Simulation summary

## orthorhombic AsIn₄N₃ [Pmm2]
OFR2 results
density of electronic states g(E) within roughly 0.4 eV on either side of the Fermi level: 0.077 states/eV per atom

## Mo3VS3Te5 [P1]
r²SCAN results
density of electronic states g(E) within roughly 0.4 eV on either side of the Fermi level: 0.310 states/eV per atom

## fluorite-type platinum dialuminide
vdW-DF3-opt1 results
density of electronic states g(E) within roughly 0.4 eV on either side of the Fermi level: 0.388 states/eV per atom

## Nb3Se2 [I4/mmm]
r²SCAN+D3(BJ) results
density of electronic states g(E) within roughly 0.4 eV on either side of the Fermi level: 0.500 states/eV per atom

## Ba2LaHfO6 [C2/m]
HSE06 results
density of electronic states g(E) within roughly 0.4 eV on either side of the Fermi level: 0.795 states/eV per atom

## trigonal Cu₂LiP₂Yb [P3̄m1], neutral P antisite on the Cu site (P_{Cu}), 24 atoms/cell
HSE06 results
density of electronic states g(E) within roughly 0.4 eV on either side of the Fermi level: 0.279 states/eV per atom

## tetragonal Au₂Hf₂In [P4₂/mnm]
BEEF-vdW results
density of electronic states g(E) within roughly 0.4 eV on either side of the Fermi level: 0.569 states/eV per atom

## Cu3Au-type Ir₃V, Pt at the vanadium position (Pt_{V}), 1 out of 8
SOGGA results
density of electronic states g(E) within roughly 0.4 eV on either side of the Fermi level: 0.719 states/eV per atom

## orthorhombic MoSiTi [Pnma], neutral Mo antisite on the Si site (Mo_{Si}), 24 atoms/cell
PBEsol results
density of electronic states g(E) within roughly 0.4 eV on either side of the Fermi level: 0.639 states/eV per atom

## GeSi13C2 [Cm], In substituting for Si (site 1 of 10), 1 in 26
PBEsol results
density of electronic states g(E) within roughly 0.4 eV on either side of the Fermi level: 0.168 states/eV per atom

## tetragonal Ni₂Pd₅ [I4/mmm], Al at the Ni position (Al_{Ni}), 1 out of 10
r²SCAN results
density of electronic states g(E) within roughly 0.4 eV on either side of the Fermi level: 1.186 states/eV per atom
spin polarization P close to the Fermi level: -38.75 %
total spin magnetic moment of the cell: 13.3 μ_B
highest spin moment of any atom: 0.837 μ_B

## Ti4InGeN2 [P-6m2], C substituting for N, 1 in 8
r²SCAN results
density of electronic states g(E) within roughly 0.4 eV on either side of the Fermi level: 0.507 states/eV per atom

## monoclinic Co₂NiPt₃Si₆ [Pm]
rSCAN results
density of electronic states g(E) within roughly 0.4 eV on either side of the Fermi level: 0.262 states/eV per atom

## tetragonal CuPd₁₂Sb₃ [P4/mmm], neutral vacancy on the Pd sublattice (V_{Pd}) (site 5 of 5), 32 atoms/cell
BEEF-vdW results
density of electronic states g(E) within roughly 0.4 eV on either side of the Fermi level: 0.536 states/eV per atom

## tetragonal AuCo₂Se₄ [I4₁/amd]
PBEsol results
density of electronic states g(E) within roughly 0.4 eV on either side of the Fermi level: 0.470 states/eV per atom

## trigonal Al₂C₂Ti₃W [P3m1], Ag at the Ti position (Ag_{Ti}) (site 2 of 3), 1 out of 12
HSE06 results
density of electronic states g(E) within roughly 0.4 eV on either side of the Fermi level: 0.311 states/eV per atom

## tetragonal In₂Pt₉Zn [P4/mmm], neutral In antisite on the Pt site (In_{Pt}) (site 3 of 4), 24 atoms/cell
PBEsol results
density of electronic states g(E) within roughly 0.4 eV on either side of the Fermi level: 0.581 states/eV per atom

## V2Fe3S4 [Cm]
r²SCAN results
remark: doubtful
density of electronic states g(E) within roughly 0.4 eV on either side of the Fermi level: 0.620 states/eV per atom
spin polarization P close to the Fermi level: -16.43 %
highest spin moment of any atom: 2.514 μ_B

## rhombohedral Ca₃PtZn₈ [R3̄m], neutral vacancy on the Ca sublattice (V_{Ca}) (16-fold site), 48 atoms/cell
PBEsol results
density of electronic states g(E) within roughly 0.4 eV on either side of the Fermi level: 0.419 states/eV per atom

## orthorhombic calcium ferrate(IV)
r²SCAN results
density of electronic states g(E) within roughly 0.4 eV on either side of the Fermi level: 0.184 states/eV per atom
spin polarization P close to the Fermi level: 6.72 %
highest spin moment of any atom: 3.259 μ_B
lab value: ordered moment = 3.5 μB (for Fe, the larger of two Fe moments, in a spiral model, at 15 K, by neutron diffraction, on a powder)

## La4B2O5 [C2/m]
PBEsol results
density of electronic states g(E) within roughly 0.4 eV on either side of the Fermi level: 0.382 states/eV per atom

## Pt2AuCu3Pd2 [Fmmm]
PBEsol results
density of electronic states g(E) within roughly 0.4 eV on either side of the Fermi level: 0.862 states/eV per atom

## tetragonal Al₂Mg₆Sr [P4/mmm], K at the Sr position (K_{Sr}), 1 out of 4
PBEsol results
density of electronic states g(E) within roughly 0.4 eV on either side of the Fermi level: 0.426 states/eV per atom

## tetragonal MgPd₁₄Ti [P4/mmm], neutral Mg antisite on the Pd site (Mg_{Pd}) (site 4 of 5), 32 atoms/cell
SCAN+rVV10 results
remark: doubtful: the average over energy may be far from the value at the Fermi level itself, and can even change the other way
density of electronic states g(E) within roughly 0.4 eV on either side of the Fermi level: 0.905 states/eV per atom

## trigonal AlCuY [P31m]
LDA (VWN) results
density of electronic states g(E) within roughly 0.4 eV on either side of the Fermi level: 0.597 states/eV per atom

## Zr3Ru4Ga [C2/m]
mTASK results
density of electronic states g(E) within roughly 0.4 eV on either side of the Fermi level: 0.349 states/eV per atom

## NiAu2In [P4/mmm], Pt substituting for Au, 1 in 16
vdW-DF3-opt2 results
density of electronic states g(E) within roughly 0.4 eV on either side of the Fermi level: 0.462 states/eV per atom

## HfSeTe [Cm], Sb substituting for Te (site 4 of 5), 1 in 10
TM results
density of electronic states g(E) within roughly 0.4 eV on either side of the Fermi level: 0.219 states/eV per atom

## rhombohedral MgSn₂ [R32]
rev-vdW-DF2 results
remark: doubtful
density of electronic states g(E) within roughly 0.4 eV on either side of the Fermi level: 0.441 states/eV per atom

## orthorhombic C₄Si₃ [Imm2], B at the C position (B_{C}) (site 6 of 8), 12.5% B doping
GFN1-xTB (tight binding) results
density of electronic states g(E) within roughly 0.4 eV on either side of the Fermi level: 0.068 states/eV per atom

## rhombohedral AlCo₂Cu₅ [R3̄m], Ni at the Co position (Ni_{Co}), 25% Ni doping
r²SCAN results
density of electronic states g(E) within roughly 0.4 eV on either side of the Fermi level: 0.486 states/eV per atom
spin polarization P close to the Fermi level: -33.24 %
total spin magnetic moment of the cell: 5.811 μ_B
highest spin moment of any atom: 1.971 μ_B

## trigonal BaLa₂Se₃ [P3̄m1], S at the Se position (S_{Se}) (next to 3 Ba and 3 La), 1 out of 12
AM05 results
density of electronic states g(E) within roughly 0.4 eV on either side of the Fermi level: 0.457 states/eV per atom